Task: estimate the r2SCAN meta-GGA result for a (100) slab of In5GaSb6 (C2) (6.8 Å film).
Answer: computed lowest direct bandgap 0.534 eV

Task: estimate the vdW-DF-C09 result for a (010) slab of Cd4ZnS4Se (Imm2) (6.1 Å film).
Answer: computed lowest direct bandgap 1.699 eV

Q: What does sX-LDA give for a (100) slab of Cd2ZnS2Te (Imm2) (4.1 Å film)?
A: The computed lowest direct bandgap is 2.449 eV.

Task: estimate the r2SCAN meta-GGA result for a (0001) slab of Cs2ThI6 (P-3m1) (6.8 Å film).
Answer: computed lowest direct bandgap 3.627 eV

Experimentally, bulk Ge2SSe (alloy, Pnma) has a smallest direct gap of 1.38 eV (polarised absorption and photoreflectance).
Task: estimate the HSE12 result for a sheet of Ge2SSe (P21/c) (1 layer).
Answer: computed lowest direct bandgap 2.215 eV

Q: What does HISS+SOC give for a (11-20) slab of KLuO2 (P63/mmc) (8.4 Å film)?
A: The computed lowest direct bandgap is 3.488 eV.

Experiment gives bulk CdSe0.2Te0.8 (alloy, F-43m) a band gap of 1.43 eV (photoluminescence).
Task: estimate the HSE06 hybrid DFT result for a (010) slab of ordered CdSe0.2Te0.8 (Imm2) (11.3 Å film).
Answer: computed lowest direct bandgap 1.926 eV

Q: What does vdW-DF-C09 give for HgTl4S2 (P-1)?
A: The computed lowest direct bandgap is 0.899 eV.

Task: estimate the DFT-LDA result for MgCdZn2Se4 (Cm).
Answer: computed lowest direct bandgap 0.931 eV

Q: What does HISS give for a (11-20) slab of ordered Mg0.4Cd0.6S (R-3m) (5.6 Å film)?
A: The computed lowest direct bandgap is 0.849 eV.

Task: estimate the r2SCAN+D3(BJ) result for a sheet of HfSSe (C2/c) (2 layers).
Answer: computed lowest direct bandgap 1.184 eV

Task: estimate the optB88-vdW result for a thin film exposing the (101) face of RbIF (about 8 Å thick (on the ordered crystal's own axes)).
Answer: computed lowest direct bandgap 1.540 eV